DFT results

| formula | symmetry | system | method | cell volume per atom [Å³ per atom] | observed |
|---|---|---|---|---|---|
| CdI6RhTl | P312 | - | hybrid DFT (HSE06) | 40 | - |
| CaFe2S4 | I4/m | - | HSE03 | 24 | - |
| sodium hydrogen selenide (NaHSe) | P21/m | - | AM05 | 20 | - |
| InY5 | P4/mmm | - | SevenNet-0 (machine-learned potential) | 31 | - |
| Hg6S3Se2Te | P-4m2 | - | Stillinger-Weber (force field) | 27 | - |
| GeSi | P63mc | (10-10)-plane biaxial strain: +1% | DFT (r2SCAN) | 22 | - |
| TiCu2Al3 | Pm | - | DFT (PBEsol) | 14 | - |
| CGe3PbSi3 | R3m | - | GFN1-xTB (tight binding) | 22 | - |
| Au2BaSn2 | I4/mmm | - | optB88-vdW | 27 | Au2BaSn2 (P4/nmm): volume 25.76 Å³/atom (273 K, diffraction) |
| AcAg2BS4 | I222 | under uniaxial strain of -1.2% in the [100] direction | DFT (PBEsol) | 19 | - |
| monoclinic silver carbonate | - | under 12 GPa pressure | DFT (PBEsol) | 11 | Ag2CO3 (P21/m) at ambient pressure: volume 12.57 Å³/atom (diffraction) |
| Mg2N4SiSn | I-42m | under 4 GPa pressure | PET-OMat-S (machine-learned potential) | 12 | - |
| Ga4AlAs3N2 | C2 | at 12 GPa | HISS | 15 | - |
| Nb3Si2 | P4/mbm | - | rMS-RPBEl | 16 | - |
| Hg3S4Zn | I-42m | - | PET-MAD-S 1.6 (machine-learned potential) | 24 | - |
| Bi2OSe2 | Cmc21 | - | SevenNet-l3i5 (machine-learned potential) | 25 | - |